| Crystal | Symmetry | Case | Method | Remark | Computed band gap [eV] | measured |
|---|---|---|---|---|---|---|
| Cr2MoVN4 | P-6m2 | - | HSE06 hybrid DFT | - | 0.00 | - |
| monoclinic Ti4SnS10 | C2/m, No. 12 | in the unit cell of Hf4SnS10 | HSE06+D3(BJ) | - | 1.17 | - |
| monoclinic K2Ag2TiS4 | P2, No. 3 | C222 site ordering, fraction of unlike pairs = 50% | HSE06 hybrid DFT | - | 2.41 | - |
| Sr3NbN3 | Cmcm | - | HSE06 hybrid DFT | - | 1.57 | - |
| triclinic Cu3AgPb2Te6 | P1, No. 1 | uniaxially strained by +3% along [001] | r²SCAN+SOC | - | 0.00 | - |
| LaNi3PtAl6 | Amm2 | on the lattice of LaNi3PtGa6 | HSE06 hybrid DFT | - | 0.00 | - |
| rhombohedral Ga4Si3GeO14 | R-3m, No. 166 | - | evGW@r²SCAN | - | 4.37 | - |
| cubic InBr | Pm-3m, No. 221 | - | DFT-LDA | - | 0.45 | InBr (Cmcm): band gap 2.13 eV (an indirect exciton gap, at 2 K, by wavelength-modulated absorption, on a single crystal) |
| tetragonal C2ZnN2 | I-42d, No. 122 | - | sX-LDA | - | 7.10 | - |
| orthorhombic YCuAlGa | Cmc2_1, No. 36 | - | MS-B86bl | - | 0.00 | - |
| orthorhombic Li3NbS2Se2 | Cmm2, No. 35 | -1.6% equibiaxial strain in (100) | SOGGA | - | 2.46 | - |
| β-PbO | - | uniaxially strained by -0.8% along [001] | DFT-LDA | - | 2.08 | unstrained PbO (massicot, Pbcm): band gap 2.8 eV |
| hexagonal TaMo3Se8 | P-6m2, No. 187 | +1.6% equibiaxial strain in (0001) | LDA+SOC | - | 0.00 | - |
| cubic ScMnIr4 | F-43m, No. 216 | in the unit cell of ScMnNi4 | r²SCAN+rVV10 | - | 0.00 | - |
| rhombohedral CrWF6 | R-3, No. 148 | - | PBEsol+DMFT | doubtful: differences from other cells or methods may come from unequal k-meshes, smearings or other settings | 0.00 | - |
| rhombohedral Ni3Te4 | R-3m, No. 166 | external pressure of 15 GPa | PBEsol+DMFT | - | 0.00 | - |
| rhombohedral Ti4IrNi3 | R-3m, No. 166 | +0.8% equibiaxial strain in (0001) | HSE03 | - | 0.00 | - |
| orthorhombic FeAu2In | Pmmm, No. 47 | - | HSE06 hybrid DFT | - | 0.00 | - |
| CdHg2S2Se | R3m | - | r²SCAN-L | - | 0.00 | - |
| tetragonal Sr2Ag2CoO2Se2 | I4/mmm, No. 139 | - | PBEsol+DMFT | - | 0.92 | - |
| orthorhombic MgVO3 | Cmcm, No. 63 | - | DSH | - | 7.05 | - |
| trigonal ZrSnPt3Se10 | P3m1, No. 156 | +0.8% equibiaxial strain in (0001) | DFT-LDA | - | 0.00 | - |
| orthorhombic CsRb3P2Br10 | Pmm2, No. 25 | external pressure of 0.5 GPa | r2SCAN meta-GGA | - | 2.50 | - |
| monoclinic CsAgAu2Se2 | C2/m, No. 12 | C2/m site ordering, fraction of unlike pairs = 67% | HSE06 hybrid DFT | - | 2.60 | - |
| tetragonal Lu4ZrAg5 | P4/mmm, No. 123 | - | HSE12s | - | 0.00 | - |
| Mn3Ni | I4/mmm | at 2 GPa | rMS-RPBEl | doubtful | 0.00 | - |
| tetragonal Mg4Bi2N | I4/mmm, No. 139 | - | HSE06 hybrid DFT | - | 0.00 | - |
| rhombohedral MnCo4Te6 | R-3, No. 148 | - | GAM | not the ground state | 0.00 | - |
| Hg4SnSe5 | R-3m | on the lattice of Pb4SnSe5 | HSE06 hybrid DFT | - | 0.00 | - |
| tetragonal TaPd | P4/nmm, No. 129 | uniaxially strained by +2% along [100] | HSE06 hybrid DFT | - | 0.00 | - |
| monoclinic InSiGe2C3N | Pm, No. 6 | - | HSE06 hybrid DFT | - | 2.85 | - |
| tetragonal Sr2CoSbO6 | I4/m, No. 87 | - | DFT (PBEsol) | not the ground state | 0.00 | - |